{"compound": "AlB2-type tantalum diboride", "space_group": "P6/mmm", "method": "r2SCAN", "300 K lattice-scattering resistivity in the basal plane [μΩ cm]": 11.60, "ρph(300 K) along c [μΩ cm]": 11.52, "electron-phonon interaction constant lambda": 1.105, "electronic MFP λe (T = 300 K) [nm]": 5.633, "expt.": "resistivity = 37 μΩ cm (hexagonal), resistivity = 37.4 μΩ cm (298 K, probably sintered sample)"}
{"compound": "211 MAX phase Ti₂AlC", "system": "+1.5% biaxial strain in (0001), no Poisson relaxation", "method": "PBEsol", "300 K lattice-scattering resistivity in the basal plane [μΩ cm]": 9.098, "ρph(300 K) along c [μΩ cm]": 36.52, "electron-phonon interaction constant lambda": 0.157, "electronic MFP λe (T = 300 K) [nm]": 15.13, "expt.": "unstrained Ti2AlC (P63/mmc): resistivity = 36 μΩ cm (295 K), resistivity = 40 μΩ cm (ceramic)"}
{"compound": "ScAuGe", "space_group": "P6₃mc", "method": "PBEsol", "remark": "doubtful", "300 K lattice-scattering resistivity in the basal plane [μΩ cm]": 41.88, "ρph(300 K) along c [μΩ cm]": 121.4, "electron-phonon interaction constant lambda": 0.280, "electronic MFP λe (T = 300 K) [nm]": 48.10, "expt.": "resistivity = 60 μΩ cm (polycrystal, 300 K)"}
{"compound": "MAX-phase Ti₂GaC", "system": "same cell size and shape as Ti₂AlC", "method": "PBEsol", "300 K lattice-scattering resistivity in the basal plane [μΩ cm]": 10.54, "ρph(300 K) along c [μΩ cm]": 47.03, "electron-phonon interaction constant lambda": 0.173, "electronic MFP λe (T = 300 K) [nm]": 12.55}
{"compound": "Ti2CGe MAX phase", "space_group": "P63/mmc", "system": "at 6 GPa", "method": "PBEsol", "300 K lattice-scattering resistivity in the basal plane [μΩ cm]": 13.19, "ρph(300 K) along c [μΩ cm]": 14.96, "electron-phonon interaction constant lambda": 0.276, "electronic MFP λe (T = 300 K) [nm]": 10.19, "expt.": "Ti2CGe (211 MAX phase, P63/mmc) at ambient pressure: resistivity = 30 μΩ cm (300 K)"}
{"compound": "MoGeSi", "space_group": "P4/nmm", "method": "PBEsol", "remark": "doubtful", "300 K lattice-scattering resistivity in the basal plane [μΩ cm]": 20.81, "ρph(300 K) along c [μΩ cm]": 15.07, "electron-phonon interaction constant lambda": 0.096, "electronic MFP λe (T = 300 K) [nm]": 29.78}
{"compound": "HfZr₂CN₂", "space_group": "P3m1", "method": "r2SCAN", "300 K lattice-scattering resistivity in the basal plane [μΩ cm]": 15.82, "ρph(300 K) along c [μΩ cm]": 16.30, "electron-phonon interaction constant lambda": 0.650, "electronic MFP λe (T = 300 K) [nm]": 6.021}
{"compound": "niobium monocarbide (NbC)", "space_group": "P6̄m2", "system": "same cell size and shape as WC", "method": "r2SCAN", "300 K lattice-scattering resistivity in the basal plane [μΩ cm]": 46.67, "ρph(300 K) along c [μΩ cm]": 42.59, "electron-phonon interaction constant lambda": 1.589, "electronic MFP λe (T = 300 K) [nm]": 1.808, "expt.": "unstrained NbC (NaCl type, Fm-3m): resistivity = 34 μΩ cm; unstrained NbC (cubic, Fm-3m): resistivity = 51 μΩ cm; unstrained NbC (rock salt, Fm-3m): electron–phonon coupling constant = 0.6 (powder, by McMillan's formula, specific heat and Tc with McMillan formula)"}